When FeBiSr2O6 (R3, No. 146) is calculated with r²SCAN+U, the mean atomic volume is 13.8 A^3/atom. When MoFe2Li2O5 (Cm, No. 8) is calculated with r²SCAN+U, the mean atomic volume is 9.8 A^3/atom. When OsSr2O5 (C2/m, No. 12) is calculated with r²SCAN, the mean atomic volume is 13.3 A^3/atom. When Be2PO4F (P21, No. 4) is calculated with r²SCAN, the mean atomic volume is 10.2 A^3/atom. We ran HSE on ilmenite-type ZnGeO3 (R-3) and found that its mean atomic volume is 9.9 A^3/atom. We ran GGA-PBE on Bi2KOF5 (Cccm, No. 66) and found that its mean atomic volume is 16.7 A^3/atom. We ran r²SCAN on SrZr4(PO4)6 (R-3) and found that its mean atomic volume is 14.8 A^3/atom. When PdCuSe2 (Pmna, No. 53) is calculated with r²SCAN, the mean atomic volume is 21.4 A^3/atom. When FrYV2O7 (R3m) is calculated with r²SCAN, the mean atomic volume is 20.1 A^3/atom. When BiLa4O4I (Cmmm, No. 65) is calculated with r²SCAN+rVV10, the mean atomic volume is 22.7 A^3/atom. When NiFe2O4 (Ima2) is calculated with r²SCAN+U, the mean atomic volume is 10.8 A^3/atom. When TmLiTe2 (I-42d, No. 122) is calculated with r²SCAN+rVV10, the mean atomic volume is 35.6 A^3/atom. When Rb3TlF6 (Fm-3m) is calculated with r²SCAN0, the mean atomic volume is 21.2 A^3/atom. In experiments on Rb3TlF6 (I4/mmm), the volume is 20.11 Å³/atom (diffraction). When CuS2 (P-421m) is calculated with r²SCAN+rVV10, the mean atomic volume is 18.1 A^3/atom. Experiment gives CuS2 (P21) a volume of 15.50 Å³/atom (293 K, diffraction). We ran r²SCAN on V4TiC4 (I4/m, No. 87) and found that its mean atomic volume is 10.1 A^3/atom. We ran r²SCAN on VCrCoO5 (C2/c, No. 15) and found that its mean atomic volume is 11.4 A^3/atom.